caesium manganese bromide (P6_3/mmc) was studied in MS2 (remark: in its own antiferromagnetic order), where its net moment equals 0.00 μB/atom.

Within B3LYP, monoclinic TaNi3 is found to have an energy of formation of -0.36 eV/atom.

Within hybrid DFT (HSE06), Ga4SnS7 (gallium tin sulfide) (Pc) is found to have a computed least direct gap of 3.38 eV. Measurements on Ga4SnS7 (Pc) find a band gap of 3.1 eV.

Within PBE0, Ag2Mo2O7 (P-1) (remark: it relaxed far from the starting structure) is found to have an electronic permittivity of 4.20.

Within PBE+D3, cubic double perovskite strontium aluminum niobate (remark: of the electrons alone, at long wavelengths) is found to have a refractive index of 2.14 and a birefringence of 0.000.

K3Cu3Th2S7 (potassium copper thorium sulfide) (Cmcm) was studied in vdW-DF2, where its lattice constant a equals 4.179 Å, its lattice constant b equals 14.374 Å and its lattice constant c equals 25.411 Å.

CsCl-type ZrIr was studied in r²SCAN+rVV10, where its cohesive energy equals 7.62 eV per atom.

Within BEEF-vdW, Ca3Al2Si3O12 (Ia-3d) is found to have an isotropic shear modulus of 97.6 GPa, an isotropic Young's modulus of 241 GPa, an isotropic Poisson's ratio of 0.234, an elastic constant C11 of 287 GPa, an elastic constant C12 of 82.5 GPa and an elastic constant C13 of 82.5 GPa. As measured, it has a shear modulus of 106 GPa (cubic garnet, ceramic, 300 K, Brillouin spectroscopy), a Poisson's ratio of 0.24 (grossular, isotropic mean value for mineral), a C11 of 321.7 GPa (grossular, garnet, single crystal, 298 K, 99 mol% grossular) and a C12 of 91 GPa (295 K, Brillouin scattering).

bismuthinite (bismuth sulphide) was studied in OFR2, where its lattice constant a equals 11.336 Å, its lattice constant b equals 3.974 Å and its lattice constant c equals 11.023 Å. Experiment gives Bi2S3 (Pnma) a = 11.345, b = 3.994, c = 11.193 Å (diffraction, on the paper's own axes).

manganese metatitanate-I was studied in AM05, where its computed band gap equals 1.17 eV.

barium manganese trioxide (P6_3mc) was studied in r²SCAN+D4 (remark: the highest polar mode's), where its TO phonon at Γ equals 615 cm⁻¹.

Within HSE06+D3, jadarite (NaLiHSiB3O8) is found to have a computed band gap of 7.31 eV.

half-Heusler DyNiSb was studied in optB86b-vdW, where its energy of formation equals -0.93 eV/atom.

rhombohedral perovskite cesium tribromogermanate (cell and ions relaxed in r2SCAN+rVV10) was studied in GLLB-SC, where its computed least direct gap equals 1.73 eV.

Within DFT (r2SCAN), argyrodite-type Ag8SiS6 (Pna2_1) (remark: it relaxed far from the starting structure) is found to have a lattice constant a of 15.077 Å, a lattice constant b of 7.451 Å and a lattice constant c of 10.579 Å. Measurements on Ag8SiS6 (Pna21) find a = 15.058, b = 7.436, c = 10.541 Å (298 K, powder XRD, on the paper's own axes).

Within r²SCANh, aluminium (Fm-3m) is found to have a lattice constant a of 3.985 Å. In experiments on it, a = 4.04 Å (fcc, 298 K).